Cd4SeS3 (P-43m) by PBEsol (remark: doubtful) → static relative permittivity 10.6
rosiaite (lead metaantimonate) by PBE → static relative permittivity 17.5
InAl2P3 (I-4m2) by PBEsol → static relative permittivity 11.5
HfSiO4 (I41/amd) by PBEsol → static relative permittivity 11.8 [experiment: static permittivity 9.71 (powder, LCR meter at 1 MHz)]
Zn₄SeS₃ (No. 215) by PBEsol → static relative permittivity 9.3
Si₂GeO₆ (No. 5) by PBEsol → static relative permittivity 5.2
SnSiS₂Se₂ (No. 5) by PBEsol → static relative permittivity 10.1
Mg₃ZnSiGeO₈ (No. 156) by PBEsol → static relative permittivity 10.0
B1 strontium monoselenide by PBE → static relative permittivity 11.9 [experiment: static permittivity 8.5]
Sc₃InN₄ (scandium indium nitride) (No. 12) by PBE → static relative permittivity 50.0
InAl₂As₃ (indium aluminum arsenide) (No. 119) by PBEsol (remark: doubtful) → static relative permittivity 13.4
Cs₈BaPbBr₁₂ (cesium barium lead bromide) (No. 148) by PBE → static relative permittivity 8.6